Simulation summary

Compound, Space group, Theory, Shear modulus of elasticity [GPa], Young's modulus E [GPa], experimental value
KTaOBr4, C2, r2SCAN, 10, 24, -
Fe3Si, P4/mmm, r2SCAN, 78, 202, "Fe3Si (Fm-3m): shear modulus = 88 GPa (experimental value quoted from Rausch and Kayser), Young's modulus = 203.07 GPa"